Calculated properties

Compound, Space group, System, Functional, Remark, Result, lab value
NbZrO₄, P2₁, -, DFT-LDA, -, mean distance from the Nb site to its 7 nearest neighbours 2.086 Å, -
NiCoPtSi₆, I4mm, -, MACE-MPA-0 (machine-learned potential), -, bulk modulus 160 GPa, -
HfSiO₄, P6₃mc, -, r2SCANh, -, calculated smallest direct gap 6.155 eV, -
Ta₂LiNaO₆, P4/mmm, -, DFT (PBEsol), -, lowest optical phonon at the zone centre (negative if imaginary) -202.9 cm⁻¹; mean electronic relative permittivity 5.281, -
CrInO₃, R3c, +2% biaxial strain parallel to (112̄0), DFT (PBE), -, lattice constant a 5.365 Å; lattice constant c 14.15 Å; density 6.184 g/cm³; mean distance to the nearest neighbour 2.029 Å; shortest distance from Cr to its first shell of neighbours 1.990 Å; longest distance from Cr to its first shell of neighbours 2.101 Å, -
FeCo, P6̄m2, -, DFT (PBE), doubtful, density of states within about 0.2 eV of the Fermi level 1.852 states/eV per atom; mean Fermi velocity 2.418 10⁵ m/s, -
ilmenite-type NbLiO₃, -, -, revPBE, -, volume 11.9 Å³ per atom, volume 11.26 Å³/atom (diffraction)
SnSiO₄, Cmmm, under an applied pressure of 6 GPa, DFT (PBE), -, mean electron effective mass 0.27 electron masses, -
HfTiN2, P-6m2, -, PET-MAD-S 1.6 (machine-learned potential), -, lowest optical phonon at the zone centre (negative if imaginary) 197.9 cm⁻¹, -
SrCaCu2Sb2, P-3m1, -, PET-OMat-S (machine-learned potential), -, elastic constant C44 28.26 GPa, -
baddeleyite-type HfO₂, -, under an applied pressure of 12 GPa, DFT (PBEsol), -, lattice constant a 4.933 Å; lattice constant b 5.148 Å; lattice constant c 5.028 Å; density 11.06 g/cm³; mean distance to the nearest neighbour 2.030 Å; shortest distance from O to its first shell of neighbours 2.002 Å, "HfO2 (P21/c): a = 5.117, b = 5.175, c = 5.291 Å (on the paper's own axes); HfO2 (monoclinic, baddeleyite type, P21/c) at ambient pressure: density 10.108 g/cm³ (298 K, X-ray density)"
MoW₂NbS₈, P3m1, -, PBE+D3(BJ), -, volume 17.6 Å³ per atom, -
W₂Ta, Fmmm, +1.2% biaxial strain parallel to (001), MACE-MPA-0 (machine-learned potential), -, "energy relative to the unstrained cell 6.816 meV/atom; mean in-plane stress, positive in tension 5.280 GPa", -
BaSrTi2O6, P4/mmm, -, DFT (PBEsol), -, mean electron effective mass 0.55 electron masses, -
Hf₂GeTiO₈, C222, -, DFT (PBEsol), -, formation energy -2.92 eV per atom, -
Ni₅Co₄Fe₂Mn, Pmmm, "+3.6% [001] uniaxial strain, lateral dimensions fixed", MEAM (force field), -, "energy relative to the unstrained cell 11.80 meV/atom; uniaxial stress, positive in tension 9.043 GPa", -